compound & space group & system & experiment & theory & remark & result \\
\hline
PbSnCl$_6$ & Pmma & - & - & DFT (r2SCAN) & doubtful: it includes the strain energy of another functional's geometry & energy of formation -0.91 eV per atom \\
Ni$_2$SbO$_5$ & I4$_1$/amd & - & - & PBE+U & - & energy of formation -1.26 eV per atom \\
YGaN$_2$ & P3m1 & - & - & DFT-PBEsol & - & bulk modulus 129 GPa \\
ScCu$_2$InO$_4$ & C2/m & - & - & MACE-MPA-0 (machine-learned potential) & - & bulk modulus 118 GPa \\
ordered AlTe$_{0.25}$Se$_{0.25}$S$_{0.5}$ & No. 156 & 0% unlike-species pairs, P3m1 ordering & - & r²SCAN+D3(BJ) & doubtful: it includes the strain energy of another functional's geometry & energy relative to the P3m1 order with 25% unlike pairs 0.187 meV/atom \\
NaFeF$_3$ & Cmcm & ε$_{biax}$ = +1.5% in the (010) plane & - & DFT-PBE & - & net moment 0.80 μB per atom \\
ordered LaCl$_{1.5}$I$_{1.5}$ & Amm2 & - & - & PBE+D3(BJ) & - & shear modulus (Hill average) 14.32 GPa; Young's modulus (Hill average) 36.31 GPa \\
Mn$_2$SnTiO$_6$ & R3 & - & - & DFT-PBEsol & - & hole mass (harmonic mean over directions) 1.420 m_e; largest spin moment on one atom 4.331 μB \\
Ca$_3$CS & Pm$\bar{3}$m & - & - & PBEsol+D3(BJ) & - & volume 21.8 Å³ per atom \\
Nb2NiC2 & P4/mbm & - & - & DFT-PBE & - & net moment 0.00 μB per atom \\
ordered AlSe$_{0.5}$S$_{0.5}$ & P3m1 & (0001) plane strained biaxially by +4.5%, remaining dimensions unchanged & - & r²SCAN+D3(BJ) & - & calculated band gap 1.45 eV \\
rock-salt InN & Fm$\bar{3}$m & - & bulk modulus = 163 GPa (rock-salt, high-pressure phase, zero-pressure value, energy-dispersive XRD) & GFN1-xTB (tight binding) & - & bulk modulus 124 GPa \\
Cu$_6$SeS$_5$ & P3m1 & +4.5% shear, axes [0001] and [1$\bar{1}$00] & - & PET-MAD-S 1.6 (machine-learned potential) & - & energy relative to the unstrained cell 1.148 meV/atom; shear stress 0.517 GPa \\
In$_3$SbS$_2$Se$_4$ & Cm & +1.5% [100] uniaxial strain & - & PBEsol+D3(BJ) & - & calculated band gap 0.37 eV \\
Ga6PAs2Sb3 & Pm & - & - & PET-MAD-S 1.6 (machine-learned potential) & - & shear modulus (Hill average) 35.90 GPa; Young's modulus (Hill average) 89.12 GPa \\
K5AgTe3 & P-62m & at 0.5 GPa & - & DFT-PBEsol & - & volume 40.1 Å³ per atom \\
ordered Ga$_{0.75}$Al$_{0.25}$N & P3m1 & ε$_{biax}$ = +1% in the (0001) plane & Ga0.75Al0.25N (alloy, P63mc): band gap = 3.95 eV (film, 106 nm, 300 K, spectroscopic ellipsometry) & GW (G0W0 from PBE) & - & calculated smallest direct gap 3.463 eV \\
ScNbAs2 & P-6m2 & at 7.5 GPa & - & DFT-PBEsol & - & volume 17.6 Å³ per atom \\
PbSrHf$_2$O$_6$ & Fm$\bar{3}$m & - & - & SevenNet-0 (machine-learned potential) & - & energy of formation -2.99 eV per atom \\
bcc Nb & - & under 2 GPa & Nb (Im-3m) at ambient pressure: longitudinal speed of sound = 5.07 km/s, transverse speed of sound = 2.1 km/s (polycrystal, 293 K), Debye temperature = 277 K (low-temperature limit) & GFN1-xTB (tight binding) & - & longitudinal speed of sound in a polycrystal 4.516 km/s; transverse speed of sound in a polycrystal 2.210 km/s; elastic Debye temperature 278.2 K \\
La$_2$YAl$_3$O$_9$ & P4/mmm & ε$_{biax}$ = +1.5% in the (001) plane & - & HSE06@PBE & - & calculated band gap 4.71 eV \\
rhombohedral KNbO$_3$ & R3m & - & KNbO3 (P4mm): volume = 12.98 Å³/atom (diffraction) & PET-MAD-S 1.6 (machine-learned potential) & - & volume 13.1 Å³ per atom \\
Cd$_3$S$_2$Te & P3m1 & ε$_{biax}$ = -1% in the (0001) plane & - & DFT-PBE & - & lowest optical phonon at the zone centre (negative if imaginary) 24.03 cm⁻¹ \\
Mg$_3$BIn & Pm$\bar{3}$m & - & - & DFT-PBE & - & bulk modulus 49 GPa \\
ordered In$_{0.5}$Al$_{0.5}$Sb & Cm & ε$_{biax}$ = -0.5% in the (100) plane & - & DFT-PBE & - & longest distance from In to its first shell of neighbours 3.759 Å; strain normal to the (100) plane 0.477 % \\
hexagonal Na3Sb & P63/mmc & - & - & WC & - & mean electron mass 0.07 electron masses \\
ordered Ge$_{1.5}$Si$_{1.5}$N$_4$ & P$\bar{6}$ & ε$_{biax}$ = +3% in the (0001) plane & - & PBE+D3(BJ) & - & mean electron mass 0.35 electron masses \\
Cd5S4Se & R3m & -0.8% biaxial strain in the (10-10) plane & - & SevenNet-l3i5 (machine-learned potential) & - & energy relative to the unstrained cell 0.743 meV/atom; mean in-plane stress, positive in tension -0.553 GPa \\
ZnGeTe$_2$ & R$\bar{3}$m & - & - & DFT-PBEsol & - & density of states within about 0.2 eV of the Fermi level 0.314 states/eV per atom; mean Fermi velocity 7.931 10⁵ m/s \\
FeNi$_2$O$_4$ & Fd$\bar{3}$m & (001) plane strained biaxially by +1.6%, remaining dimensions unchanged & - & DFT-PBEsol & doubtful & calculated band gap 0.00 eV \\
high quartz (SiO$_2$) & - & (10$\bar{1}$0) plane strained biaxially by +3%, remaining dimensions unchanged & - & Vashishta (force field) & - & energy relative to the unstrained cell 7.952 meV/atom; mean in-plane stress, positive in tension 2.903 GPa \\
TiTaCo2Si2 & P21/m & - & - & DFT-PBEsol & - & volume 12.8 Å³ per atom \\